Measurements on LaGaO3 (Pnma) find a volume of 11.74 Å³/atom (diffraction). LaGaO$_{3}$ [Pm$\bar{3}$m] was studied in SevenNet-l3i5 (machine-learned potential), where its atomic volume equals 12.0 A^3/atom.
fcc Al was studied in revPBE, where its D(E) averaged from about 0.4 eV below to about 0.4 eV above E$_{F}$ equals 0.419 states/eV per atom.
$\mathrm{Lu_{Ta}}^{0}$ (site 1 of 2) in YLuTa$_{2}$O$_{8}$ [C2] (24-site supercell, all Δμ = 0 relative to the elemental phases) was studied in LAK (remark: doubtful: it includes the strain energy of another functional's geometry), where its formation energy equals 4.50 eV.
Within DFT-PBEsol, $\mathrm{V_{Pb}}^{0}$ (6-fold site) in Pb$_{3}$ZrTi$_{2}$O$_{9}$ [Pm] (30-site supercell, all Δμ = 0 relative to the elemental phases) is found to have a formation energy of 3.76 eV.
Within DFT (LDA), a KTiSe$_{2}$(11$\bar{2}$0) slab [R3m] (thickness t = 7.5 Å) is found to have a D(E) averaged from about 0.2 eV below to about 0.2 eV above E$_{F}$ of 0.445 states/eV per atom, a spin polarisation near the Fermi level of 18.53 % and a maximum site-projected spin moment of 1.220 Bohr magnetons.
The (11-20) surface of ZrBeSi [P63/mmc] (5.6 Å film) was studied in DFT (LDA), where its E$_{vac}$ − E$_{F}$ equals 4.39 eV.
Within DFT-r2SCAN, $\mathrm{K_{Sr}}$ in SrRuO$_{3}$ [Imma] (sublattice concentration 1/6) is found to have a D(E) averaged from about 0.4 eV below to about 0.4 eV above E$_{F}$ of 0.232 states/eV per atom, a spin polarisation near the Fermi level of -72.63 %, a M$_{tot}$ per cell of 13 Bohr magnetons and a maximum site-projected spin moment of 1.181 Bohr magnetons.
a ZrTaN$_{2}$(10$\bar{1}$0) slab [P$\bar{3}$m1] (thickness t = 10.4 Å) was studied in optB88-vdW, where its calculated band gap equals 0.00 eV.
A sheet of C [R$\bar{3}$m] (2L) was studied in rev-vdW-DF2, where its avg. NN distance r$_{NN}$ equals 1.423 Å, its distance between the outermost atomic planes equals 3.578 Å and its average interlayer spacing equals 3.578 Å.
a WC-type NbN(11$\bar{2}$0) slab (thickness t = 4.4 Å) was studied in DFT-PBE, where its D(E) averaged from about 0.2 eV below to about 0.2 eV above E$_{F}$ equals 0.860 states/eV per atom.
Within DFT-PBE, PdNi$_{3}$Si$_{4}$ [Pm] is found to have a D(E) averaged from about 0.4 eV below to about 0.4 eV above E$_{F}$ of 0.283 states/eV per atom.
$\mathrm{Al_{Si}}$ (site 4 of 9) in ordered Ge$_{0.5}$Si$_{4.5}$C [Cm] (sublattice concentration 1/18) was studied in r²SCAN+SOC, where its D(E) averaged from about 0.4 eV below to about 0.4 eV above E$_{F}$ equals 0.115 states/eV per atom.
$\mathrm{V_{Li}}^{0}$ (site 1 of 2) in Li$_{2}$CuMoWO$_{8}$ [P1] (26-atom host supercell) was studied in DFT-r2SCAN, where its M$_{tot}$ per cell equals 1 Bohr magnetons and its maximum site-projected spin moment equals 0.711 Bohr magnetons.
Within DFT-PBEsol, $\mathrm{V_{As}}^{0}$ (site 1 of 3) in ordered InP$_{0.25}$As$_{0.75}$ [R3m] (32-atom host supercell) is found to have an average outward breathing displacement of the defect's nearest neighbours of -0.188 Å and a maximum host-atom displacement Δr$_{max}$ of 0.330 Å.
Within PW91, HfN [Immm] is found to have a D(E) averaged from about 0.4 eV below to about 0.4 eV above E$_{F}$ of 0.297 states/eV per atom.
Within DFT-PBE, a V$_{2}$N(110) slab [I4$_{1}$/amd] (thickness t = 4.2 Å) is found to have a D(E) averaged from about 0.2 eV below to about 0.2 eV above E$_{F}$ of 1.157 states/eV per atom.